Calculated properties

DFT-PBEsol run on tetragonal CdCl4Zn in I-4, biaxially strained by -0.5% in the (100) plane finished: theoretical band-gap energy = 3.48 eV
DFT-HSE06 run on hexagonal MgPbSSe in P-6m2 finished: theoretical band-gap energy = 1.70 eV
HSE06@PBE run on wurtzite GaAs in P63mc, -1% biaxial strain in the (10-10) plane finished: theoretical band-gap energy = 1.28 eV; vs experiment: unstrained GaAs (phase not stated): band gap = 1.4 eV (n+ layer, rounded value)
HSE06@PBE run on trigonal AlAsIn2P2 in P3m1, biaxially strained by -3% in the (0001) plane finished: theoretical band-gap energy = 1.59 eV
DFT (LDA) run on half-Heusler LiMgP in F-43m, +1% uniaxial strain along [110], other dimensions held finished: theoretical band-gap energy = 1.36 eV; vs experiment: unstrained LiMgP (cubic MgAgAs type (C1b, half-Heusler), F-43m): band gap = 2.3 eV (powder, 300 K, UV-Vis diffuse reflectance)
DFT-PBE run on ScIn3N4 in P3m1, -0.8% biaxial strain in the (0001) plane finished: theoretical band-gap energy = 0.66 eV
DFT (LDA) run on cubic F6Na2Pd in Fm-3m finished: theoretical band-gap energy = 2.01 eV
HSEsol run on tetragonal Ge2SiSn in P-4m2 finished: theoretical band-gap energy = 0.36 eV
DFT-PBEsol run on O6SeW, freestanding sheet finished: theoretical band-gap energy = 0.00 eV
DFT-r2SCAN run on B1 NZr, biaxially strained by +2.4% in the (001) plane finished: theoretical band-gap energy = 0.00 eV; vs experiment: unstrained NZr (Fm-3m): band gap = 0 eV (a metal, no gap)
DFT-PBE run on wurtzite CSi, biaxially strained by -1.5% in the (0001) plane finished: theoretical band-gap energy = 2.11 eV; vs experiment: unstrained CSi (2H, P63mc): band gap = 3.33 eV (indirect)
DFT-PBE run on BiCl3, freestanding sheet, uniaxially strained in-plane by +1.6%, normal to a shortest lattice vector, remaining dimensions unchanged finished: theoretical band-gap energy = 3.31 eV
GW (G0W0@LDA) run on cubic BaO3Ti finished: theoretical band-gap energy = 3.13 eV; vs experiment: band gap = 3.41 eV (thermal gap from high-temperature equilibrium conductivity (above 600 C), conductivity minimum vs PO2)
DFT-PBEsol run on cubic AgAuCd2 in Fm-3m finished: theoretical band-gap energy = 0.00 eV
DFT (LDA) run on monoclinic PtS2Se2Ti in P2/m (remark: doubtful: the gap is so narrow that the bands may be crossed or inverted) finished: theoretical band-gap energy = 0.03 eV
GW (G0W0@PBE) run on trigonal LiNbO3 finished: theoretical band-gap energy = 5.01 eV; vs experiment: optical gap = 3.78 eV (ferroelectric, direct, optical absorption)
DFT-PBEsol run on cubic Cl6GaInK2 in Fm-3m (remark: doubtful) finished: theoretical band-gap energy = 0.84 eV
DFT-HSE06 run on trigonal SSeZn2 in P3m1 finished: theoretical band-gap energy = 2.65 eV
DFT-HSE06 run on monoclinic AlGaIn2O6 in Cm, biaxially strained by +3% in the (001) plane finished: theoretical band-gap energy = 2.88 eV
PW91 run on tetragonal NbO6Pb2Ti in P4/mmm, ε_[110] = -1.5%, uniaxial finished: theoretical band-gap energy = 0.00 eV
HSE03 run on orthorhombic BiO2Se2Ta in Cmmm finished: theoretical band-gap energy = 0.00 eV
mBJ run on monoclinic Cd4HfO8Sn in P2/m finished: theoretical band-gap energy = 2.65 eV
DFT-PBE run on Ru2Pb3 in P-4c2, on the lattice of Ru2Sn3 (remark: doubtful: the gap is so narrow that the bands may be crossed or inverted) finished: theoretical band-gap energy = 0.06 eV
GW (G0W0@PBE) run on cubic perovskite O3PbSn, under 6 GPa finished: theoretical band-gap energy = 2.77 eV; vs experiment: O3PbSn (Fd-3m) at ambient pressure: band gap = 2.8 eV (powder, UV-vis diffuse reflectance)
DFT-PBE run on CaBaZr2O6 in P4/mmm finished: theoretical band-gap energy = 3.25 eV
PBE0@PBE run on rhombohedral O2SnZn in R-3m finished: theoretical band-gap energy = 1.36 eV
rev-vdW-DF2 run on BP in P63/mmc, +1% uniaxial strain along [1-100] finished: theoretical band-gap energy = 0.00 eV; vs experiment: unstrained BP (F-43m): band gap = 2.0 eV (298 K)
PBE+D3 run on trigonal AsCl6CuRb2 in P-3m1 finished: theoretical band-gap energy = 1.34 eV
PBE0 run on WMo2Si6 in C222, -1.6% uniaxial strain along [001] finished: theoretical band-gap energy = 1.05 eV
PW91 run on tetragonal Ge4Ni3Pt in P4/mmm finished: theoretical band-gap energy = 0.00 eV
HSE06@PBE run on trigonal HgS2Zn in P3m1, biaxially strained by -0.5% in the (10-10) plane finished: theoretical band-gap energy = 1.47 eV
DFT-r2SCAN run on In2AlAsSb2 in C2/m finished: theoretical band-gap energy = 0.00 eV